Simulation summary

O3-NaRhO<sub>2</sub>, biaxially strained by -1.5% in the (0001) plane
functional: WC
m<sub>h</sub>* (harmonic average over directions): 3.613 m0
E<sub>strain</sub>: 4.663 meV per atom
mean in-plane normal stress in the tension-positive convention: -4.656 GPa

Be2 Ca1 P2 (P-3m1, trigonal)
functional: r2SCAN meta-GGA
calculated smallest direct gap: 1.745 eV

Al1 N2 Y1 (P3m1, trigonal), under an applied pressure of 1.5 GPa
functional: HSE06@PBE
calculated smallest direct gap: 3.664 eV

hcp Rb (P63/mmc)
functional: DFT (PBEsol)
remark: without LO-TO splitting
top zone-centre optical mode: 50 cm^-1

ordered Sc<sub>0.5</sub>Al<sub>0.5</sub>N (P3m1, trigonal), biaxially strained by -1.5% in the (0001) plane
functional: DFT (PBEsol)
Hill-averaged shear modulus G<sub>H</sub>: 64.02 GPa
polycrystalline Young's modulus (Hill): 171.1 GPa
elastic stiffness c11: 281.6 GPa
elastic stiffness c12: 130.4 GPa
elastic stiffness c13: 134.0 GPa

C2 Si1 Ti1 (P-4m2, tetragonal)
functional: DFT (PBEsol)
compression modulus: 189 GPa

Al1 Sb1 (F-43m, cubic), under an applied pressure of 1 GPa
functional: DFT (PBEsol)
Voigt-Reuss-Hill Poisson ratio ν<sub>VRH</sub>: 0.285
aggregate compressional wave velocity V<sub>P</sub>: 4.752 km s⁻¹
polycrystalline shear wave velocity: 2.606 km s⁻¹
elastic Debye temperature θ<sub>D</sub>: 282.7 K
experiment: Al1 Sb1 (F-43m) at ambient pressure: Poisson's ratio 0.268 (isotropic average of measured elastic constants), longitudinal speed of sound 4.91 km/s, transverse speed of sound 2.84 km/s; Al1 Sb1 (zincblende, F-43m) at ambient pressure: Debye temperature 295.4 K (from elastic constants, referred to 0 K)

wurtzite ZnO
functional: DFT (PBEsol)
elastic stiffness c33: 216.3 GPa
elastic stiffness c44: 35.28 GPa
Voigt-Reuss-Hill Poisson ratio ν<sub>VRH</sub>: 0.377
aggregate compressional wave velocity V<sub>P</sub>: 5.903 km s⁻¹
polycrystalline shear wave velocity: 2.624 km s⁻¹
elastic Debye temperature θ<sub>D</sub>: 387.3 K
experiment: C33 209.5 GPa (wurtzite, 298 K), C44 44.1 GPa (zincite, single crystal, 298 K), Poisson's ratio 0.34, longitudinal speed of sound 6.4 km/s (300 K), transverse speed of sound 2.95 km/s (zincite), Debye temperature 416 K